Calculated properties

We ran DFT (PBE) on indium copper aluminum oxide (InCuAl2O4) (space group P-6m2) and found that its lattice constant a is 2.912 Å, its lattice constant c is 12.21 Å, its density is 5.490 g/cm³ and its mean distance to the nearest neighbour is 1.960 Å.
We ran HSEsol on a two-dimensional crystal of sodium bismuth chloride (NaBiCl4) and found that its computed smallest direct gap is 3.949 eV.
We ran PET-MAD-S 1.6 (machine-learned potential) on GeSi5C5Sn (space group Cm) and found that its volume is 12.6 Å³ per atom.
When silver aluminum indium telluride (Ag2AlInTe4) (space group I-4) is calculated with DFT (r2SCAN), the formation energy is -0.41 eV per atom.
When Ni3MgO4 (space group Pm-3n) is calculated with PET-OMat-S (machine-learned potential) (remark: without LO-TO splitting), the highest zone-center phonon is 624 cm⁻¹.
When indium zinc bismuth sulfide (InZnBiS4) (space group I-4) (pressurized to 0.5 GPa) is calculated with DFT (PBE), the electron effective mass is 0.51 electron masses.
When scandium gallium aluminum antimonide (ScGaAl2Sb4) (space group P4/mmm) is calculated with SevenNet-0 (machine-learned potential), the elastic constant C44 is 7.15 GPa and the Poisson's ratio (Hill average) is 0.356.
We ran PET-OMat-S (machine-learned potential) on yttrium aluminum oxide (YAlO3) (space group R-3c) (+1% [0001] uniaxial strain) and found that its volume is 10.4 Å³ per atom. As measured, unstrained YAlO3 (P63/mmc) has a volume of 12.34 Å³/atom (diffraction).
When Zn2SSe (space group P3m1) (-1.5% uniaxial strain along [11-20]) is calculated with HSE06@PBE, the computed band gap is 2.34 eV.
We ran vdW-DF-C09 on Ge2N2O (space group Cmc2_1) and found that its volume is 13.6 Å³ per atom. Experimentally, Ge2N2O (Cmc21) has a volume of 13.68 Å³/atom (diffraction).
We ran DFT (PBE) on CdPbSSe (space group R3m) and found that its formation energy is -0.51 eV per atom.
We ran SevenNet-l3i5 (machine-learned potential) on rubidium silver iodide (RbAgI2) (space group P-3m1) and found that its elastic constant C11 is 16.91 GPa, its elastic constant C12 is 16.10 GPa, its elastic constant C13 is 9.42 GPa, its elastic constant C33 is 26.99 GPa and its elastic constant C44 is -2.57 GPa.
We ran DFT (PBEsol) on elpasolite-type Cs2AgInF6 and found that its electron effective mass is 0.42 electron masses.
When HfTaTi2O8 (space group Pmmm) (-0.5% biaxial strain in the (001) plane) is calculated with CHGNet 0.3.0 (machine-learned potential), the energy relative to the unstrained cell is 0.889 meV/atom and the mean in-plane stress, positive in tension is -2.502 GPa.
We ran DFT (r2SCAN) on Li3NbS4 (space group P-43m) and found that its volume is 28.0 Å³ per atom.
We ran DFT (PBEsol) on NbNO5 (space group P4/nmm) and found that its shear modulus (Hill average) is 74.92 GPa, its Young's modulus (Hill average) is 193.4 GPa, its elastic constant C11 is 408.9 GPa, its elastic constant C12 is 81.91 GPa, its elastic constant C13 is 78.51 GPa and its elastic constant C33 is 186.0 GPa.